Computed values

crystal, space group, theory, bulk modulus [GPa], measured
Ta3CuBa2O10, P4/mmm, r2SCAN, 146, -
Ru3IrTe8, P2/m, r2SCAN, 114, -
B20 cobalt monosilicide, -, r2SCAN+rVV10, 251, bulk modulus 207 GPa
VBi3O7, P-1, r2SCAN, 36, -
Zr2AsO2, P-3m1, r2SCAN, 168, -
SrTi8NbGa26AlO5, I4mm, r2SCAN, 122, -
Al10Ni16CsTe2, P4/mmm, r2SCAN, 92, -
TaScC, R-3m, r2SCAN, 144, -
WTaC2, P6_3/mmc, r2SCAN, 356, -
Al2GeS2, P-3m1, r2SCAN+D4, 36, -
Ti2ZnSb3, P42/nmc, r2SCAN, 95, -
Mn4Sb2O9, P-3c1, r2SCAN+U, 154, -
Co2CuTe, P-3m1, r2SCAN, 45, -
La3Cu5, Cmcm, r2SCAN, 53, -
perovskite SrHfS3, Pnma, r2SCAN, 79, -
HfSn2O6, Pmma, r2SCAN, 213, -
Zn2Ni4Y, I4/mmm, r2SCAN, 140, -
Nb9O, Im-3m, r2SCAN, 187, -
PdSn2, Fm-3m, PBEsol, 93, -
Co4Fe, I4/m, r2SCAN, 202, -
Ca4TeS3, C2/m, r2SCAN+rVV10, 55, -
SnHgCs2Te4, I-42m, r2SCAN+rVV10, 19, -
PtNiCo4, C2, r2SCAN, 225, -
La2N2S, C2/c, r2SCAN, 91, -